{"formula": "Ta2O5", "sg": "No. 12", "xc": "PBEsol", "remark": "without LO-TO splitting", "top optical phonon [cm-1]": 984}
{"formula": "Cs3Ag3P2", "sg": "R-3m", "xc": "PBEsol", "lowest optical phonon at the zone centre (negative if imaginary) [cm⁻¹]": 43.37, "mean electronic relative permittivity": 7.242, "long-wavelength refractive index (mean over directions)": 2.691}
{"formula": "Cu2HgGeSTe2Se", "sg": "Cm", "xc": "PET-OMat-S (machine-learned potential)", "remark": "without LO-TO splitting", "top optical phonon [cm-1]": 295}
{"formula": "ordered HgS0.25Se0.25Te0.5", "sg": "No. 166", "case": "pressurized to 1.5 GPa", "xc": "SCAN", "density of states within about 0.2 eV of the Fermi level [states/eV per atom]": 0.562}
{"formula": "Pd3Ga", "sg": "No. 221", "xc": "mBEEF", "density of states within about 0.2 eV of the Fermi level [states/eV per atom]": 0.851, "mean Fermi velocity [10⁵ m/s]": 3.435}
{"formula": "Sr2NiP", "sg": "No. 38", "xc": "PBEsol+DMFT", "largest lasting moment of a d shell in the paramagnet [μB]": 0.078, "largest instantaneous moment of a d shell [μB]": 0.892, "mass enhancement of the quasiparticles": 1.088}
{"formula": "Ti2GaC", "sg": "No. 160", "xc": "HSE06", "energy of formation [eV/atom]": -0.87}
{"formula": "B27-TiB", "xc": "PBEsol", "volume [Å³/atom]": 10.4, "observed": "volume 10.67 Å³/atom (diffraction)"}
{"formula": "CsRb2TlCl4", "sg": "No. 10", "xc": "HSE06", "remark": "doubtful", "hole mass (harmonic mean over directions) [m_e]": 2.451}
{"formula": "KHBr2", "sg": "R-3m", "case": "-2.4% uniaxial strain along [1-100]", "xc": "PET-OMat-S (machine-learned potential)", "lowest optical phonon at the zone centre (negative if imaginary) [cm⁻¹]": 50.91}
{"formula": "c-BN", "case": "+2% [001] uniaxial strain", "xc": "PET-MAD-S 1.6 (machine-learned potential)", "energy relative to the unstrained cell [meV/atom]": 4.865, "uniaxial stress, positive in tension [GPa]": 13.37}
{"formula": "NbWSi", "sg": "No. 62", "xc": "PET-OMat-S (machine-learned potential)", "shear modulus (Hill average) [GPa]": 111.2, "Young's modulus (Hill average) [GPa]": 285.1, "Poisson's ratio (Hill average)": 0.282, "longitudinal speed of sound in a polycrystal [km/s]": 5.858, "transverse speed of sound in a polycrystal [km/s]": 3.225, "elastic Debye temperature [K]": 426.6}
{"formula": "ordered Cd0.4Hg0.6S0.6Se0.4", "sg": "No. 44", "case": "-2.4% equibiaxial strain in (001)", "xc": "Stillinger-Weber (force field)", "remark": "without LO-TO splitting", "top optical phonon [cm-1]": 358}
{"formula": "AlB4P3As2", "sg": "No. 160", "case": "pressurized to 6 GPa", "xc": "r2SCAN", "change in volume [%]": -4.127}
{"formula": "Ga3AlN3P", "sg": "No. 160", "xc": "HLE17", "hole mass (harmonic mean over directions) [m_e]": 0.371}
{"formula": "YPdGa6", "sg": "No. 123", "xc": "r2SCAN", "energy of formation [eV/atom]": -0.47}